Highest zone-center phonon (calculated without LO-TO splitting), by material and method

### Cs3Ta(O2)4 (I-42m)
| source | value | notes |
|---|---|---|
| PET-OMAD-S (machine-learned potential) | 882 cm⁻¹ | calculated |
| GGA-PBEsol | 900.5 cm⁻¹ | calculated |
| r2SCAN meta-GGA | 898 cm⁻¹ | calculated |
| lab | 830 cm⁻¹ | powder, room-temperature Raman |

### double perovskite NaCa2IO6
| source | value | notes |
|---|---|---|
| r2SCAN meta-GGA | 717 cm⁻¹ | calculated |
| lab | 721 cm⁻¹ | powder, Raman spectroscopy |
| lab | 717 cm⁻¹ | powder, Raman |

### AsI3 (R-3)
| source | value | notes |
|---|---|---|
| DFT-LDA | 204.7 cm⁻¹ | calculated |
| r2SCAN+D3(BJ) | 205.7 cm⁻¹ | calculated |
| PBE+D3(BJ) | 198.6 cm⁻¹ | calculated |
| SevenNet-0+D3(BJ) (machine-learned potential) | 183.8 cm⁻¹ | calculated |
| r2SCAN+rVV10 | 203 cm⁻¹ | calculated |
| lab | 216 cm⁻¹ | solid-state vibrational spectra |

### monoclinic HfO2 (P21/c)
| source | value | notes |
|---|---|---|
| HSE06 hybrid DFT | 774 cm⁻¹ | calculated |
| GGA-PBEsol | 768.1 cm⁻¹ | calculated |
| r2SCAN meta-GGA | 770.3 cm⁻¹ | calculated |
| r2SCAN+D3(BJ)-ATM | 773.6 cm⁻¹ | calculated |
| GGA-PBE | 739.9 cm⁻¹ | calculated |
| lab | 773 cm⁻¹ | Raman scattering |
| lab | 774 cm⁻¹ | monoclinic, highest Raman-active mode, Raman spectroscopy |

### β-CdP2 (P43212)
| source | value | notes |
|---|---|---|
| GGA-PBEsol | 463.7 cm⁻¹ | calculated |
| r2SCAN meta-GGA | 467 cm⁻¹ | calculated |
| lab | 465.7 cm⁻¹ | single crystal, infrared reflectance |

### Y2Mn2O7 (Fd-3m)
| source | value | notes |
|---|---|---|
| r2SCAN+U | 701 cm⁻¹ | calculated |
| r2SCAN meta-GGA | 712 cm⁻¹ | calculated |
| PBEsol+U | 667 cm⁻¹ | calculated |
| lab | 591 cm⁻¹ | powder, Raman |

### Ni2ScSbO6 (R3)
| source | value | notes |
|---|---|---|
| PBEsol+U | 686 cm⁻¹ | calculated |
| r2SCAN+U | 708 cm⁻¹ | calculated |
| lab | 723 cm⁻¹ | polycrystal, unpolarised Raman |

### Sr2MgWO6 (I4/m)
| source | value | notes |
|---|---|---|
| GGA-PBE | 811.3 cm⁻¹ | calculated |
| HSE06 hybrid DFT | 870 cm⁻¹ | calculated |
| r2SCAN meta-GGA | 853 cm⁻¹ | calculated |
| PET-OMat-S (machine-learned potential) | 811 cm⁻¹ | calculated |
| DFT-LDA | 866.6 cm⁻¹ | calculated |
| lab | 857 cm⁻¹ | powder, Raman |